Simulation summary

Compound; Symmetry; System; Method; Remark; Result; experiment
tetragonal CuIr; P4/mmm; -; LDA; -; elastic Debye temperature 324.3 K; -
trigonal CNTaZr; P3m1; -; WC; -; "density of states within about 0.2 eV of the Fermi level 0.210 states/eV per atom; mean Fermi velocity 5.219 10⁵ m/s"; -
tetragonal GaNaTe2; I-42d; -; PBEsol+D3(BJ); -; hole mass (harmonic mean over directions) 0.365 m_e; -
AuCu3-type YIn3; Pm-3m; -; LDA; -; density of states within about 0.2 eV of the Fermi level 0.471 states/eV per atom; -
cubic LuPd3; Pm-3m; -; PBEsol; doubtful; "density of states within about 0.2 eV of the Fermi level 0.558 states/eV per atom; mean Fermi velocity 4.076 10⁵ m/s"; -
zinc-blende AlAs; F-43m; -; PBEsol; -; calculated smallest direct gap 1.897 eV; smallest direct gap = 3.03 eV (zincblende, 300 K, excitonic gap, photoluminescence)
hexagonal C2TaV; P-6m2; -; PBEsol; -; "lattice constant a 3.578 Å; lattice constant c 4.233 Å; density 9.055 g/cm³; mean distance to the nearest neighbour 2.066 Å"; -
aluminum antimonide; -; P = 0.5 GPa; PBEsol; -; volume 29 Å³/atom; AlSb (F-43m) at ambient pressure: volume = 28.86 Å³/atom (diffraction)
α-magnesium antimonide; -; under uniaxial strain of +1% in the [11-20] direction; r²SCAN; -; volume 26 Å³/atom; unstrained Mg3Sb2 (P-3m1): volume = 26.18 Å³/atom (diffraction)
2H delafossite copper gallium oxide; -; -; r²SCAN; -; mean electron mass 0.48 m_e; -
hexagonal AuGeSc; P63mc; P = 10 GPa; PET-OMat-S (machine-learned potential); -; volume 17 Å³/atom; AuGeSc (P63mc) at ambient pressure: volume = 18.34 Å³/atom (diffraction)
CdSe; P63/mmc; -; PBE; -; volume 24 Å³/atom; CdSe (P63mc): volume = 28.05 Å³/atom (diffraction)
gallium(III) phosphide; -; -; HSE06@PBE; -; calculated band gap 2.3 eV; band gap = 2.3 eV (zinc-blende, indirect)
ZnIn2; Fm-3m; -; PBEsol; -; energy of formation 0.0 eV/atom; -
rhombohedral CaCd; R-3m; -; PBEsol; -; bulk modulus 36 GPa; -
lithium niobite (LiNbO2); -; -; HSE06@PBE; -; calculated band gap 2.4 eV; -
rock-salt TiC; Fm-3m; at 6 GPa; r²SCAN; without LO-TO splitting; top optical phonon 530 cm-1; -
trigonal GaN3ScY; P3m1; (0001) plane strained biaxially by -2.25%; PBEsol; -; strain normal to the (0001) plane 1.189 %; -
trigonal barium digermanide; P-3m1; -; PET-OMAD-S (machine-learned potential); without LO-TO splitting; top optical phonon 214 cm-1; -
hexagonal C3TaW2; P-6m2; -; PBE; -; density of states within about 0.2 eV of the Fermi level 0.358 states/eV per atom; -
cubic Br3FRb4; Pm-3m; -; revPBE; -; volume 40 Å³/atom; -
tetragonal AlN2Ti; I-42d; using the GaAlN2 cell parameters; PBEsol; -; density of states within about 0.2 eV of the Fermi level 0.558 states/eV per atom; -
trigonal Al2Ru3Ti; P-3m1; -; r²SCAN; -; energy of formation -0.8 eV/atom; -
Na; Im-3m; -; LDA; -; "density of states within about 0.2 eV of the Fermi level 0.415 states/eV per atom; mean Fermi velocity 11.43 10⁵ m/s; Drude plasma energy (mean over directions) 6.439 eV; resistivity times mean free path, ρλ (mean over directions) 13.13 10⁻¹⁶ Ω m²"; plasma energy = 5.91 eV (from optical plasma edge, core polarisation neglected)
tetragonal ordered Nb0.25Ta0.75; P4/mmm; -; r²SCAN; -; elastic Debye temperature 255.3 K; Nb0.25Ta0.75 (alloy, Im-3m): Debye temperature = 260 K
tetragonal AsNbSi; P4/nmm; (001) plane strained biaxially by -2.4%; PBEsol; -; calculated band gap 0.0 eV; unstrained AsNbSi (PbFCl type, P4/nmm): band gap = 0 eV (a metal, no gap)
graphite (C); P63/mmc; +1% biaxial strain in the (0001) plane; optB88-vdW; -; "energy relative to the unstrained cell 6.259 meV/atom; mean in-plane stress, positive in tension 11.74 GPa"; -
Hg2ZnS3; P3m1; -; Stillinger-Weber (force field); -; bulk modulus 82 GPa; -
zinc-blende SiGe; F-43m; -2.4% biaxial strain in the (001) plane, other dimensions held; Tersoff (force field); -; "energy relative to the unstrained cell 16.19 meV/atom; mean in-plane stress, positive in tension -5.345 GPa"; -
tetragonal BeLiP; P4/nmm; -; PBEsol; -; "lowest optical phonon at the zone centre (negative if imaginary) 195.1 cm⁻¹; mean lattice thermal conductivity at 300 K 10.44 W/(m K); lattice thermal conductivity across the c axis at 300 K 12.59 W/(m K); lattice thermal conductivity along the c axis at 300 K 6.133 W/(m K); mean lattice thermal conductivity at 300 K with a single isotope of each element 10.55 W/(m K)"; -
A-type Y2O3; P-3m1; -; r²SCAN; -; calculated band gap 4.7 eV; Y2O3 (Ia-3): band gap = 5.5 eV
rhombohedral ordered Ga0.5Al0.5P; R3m; -; GFN1-xTB (tight binding); -; volume 22 Å³/atom; -